First-principles data

With HSE06 hybrid DFT, we obtain for Mg₂SnHg₂Se₅ in #160 a theoretical band gap of 0.00 eV.

In experiments on Na3PS4 (P-421c), the band gap is 4.05 eV (powder, UV-vis diffuse reflectance). With HSE06 hybrid DFT, we obtain for sodium thiophosphate (Na₃PS₄) in #31 a theoretical band gap of 4.05 eV.

With DFT-LDA, we obtain for yttrium oxychloride (YOCl) in #166 a theoretical band gap of 4.20 eV.

With revTPSS, we obtain for Ni₂Pd₄Cu₃Al₃ in #156 (on the lattice of Ni2Pd4Cu3Sn3) a theoretical band gap of 0.00 eV.

With HSE06 hybrid DFT, we obtain for Ir₂Rh₄Al₃Ga₃ in #47 (+2.4% uniaxial strain along [100]) a theoretical band gap of 0.00 eV.

With HSE12s, we obtain for inverse Heusler Fe₂CoSi (+3% biaxial strain in the (001) plane, other dimensions held) a theoretical band gap of 0.00 eV.

With B3PW91, we obtain for SiGe₇ in #115 (at 6 GPa) a theoretical band gap of 1.29 eV.

With mBEEF, we obtain for Ru₆Al₅Si in #65 a theoretical band gap of 0.00 eV.